{"compound": "AlBiMg2O6", "space_group": "R3", "system": "neutral O vacancy (site 2 of 2), pure-element reservoirs, 40-atom supercell", "method": "PBEsol+D3(BJ)", "remark": "doubtful: it includes the strain energy of another functional's geometry", "ΔE_f [eV]": 2.06}
{"compound": "Ba4NiO6", "space_group": "R-3c", "method": "PBEsol+DMFT", "largest long-lived d-shell local moment in the paramagnetic state [Bohr magnetons]": 0.028, "largest instantaneous d-shell magnetic moment [Bohr magnetons]": 1.203}
{"compound": "3R-tungsten diselenide", "experiment": "WSe2 (P63/mmc): volume = 20.15 Å³/atom (diffraction)", "method": "MACE-MPA-0+D3(BJ) (machine-learned potential)", "mean atomic volume [Å^3/atom]": 20.4}
{"compound": "CrFeSi", "space_group": "F-43m", "system": "(110) facet, 13.1 Å thick film", "method": "SevenNet-0 (machine-learned potential)", "surface formation energy [J/m2]": 1.81}